DFT results

Within r2SCAN+rVV10, CsH2KSSe in P21 is found to have a net magnetic moment of 0.00 μB/atom. Within r2SCAN+rVV10, rhombohedral chromium(III) chloride (remark: the magnetic order is undecided) is found to have a net magnetic moment of 0.75 μB/atom. As measured, it has a saturation moment per atom of 0.75 μB (rhombohedral low-temperature phase, in a saturating field, 2 K, magnetization). Within r²SCAN, AlBaP3Th in Pnma is found to have a net magnetic moment of 0.00 μB/atom. Within r²SCAN, barium fluorosilicate (BaSiF6) in R-3m is found to have a net magnetic moment of 0.00 μB/atom.